Benchmark for C4H5N3 (C2/c)

Volume. Calculations give 8.78 Å³/atom with r2SCAN+rVV10. Experiment gives 9.58 Å³/atom (298 K, diffraction).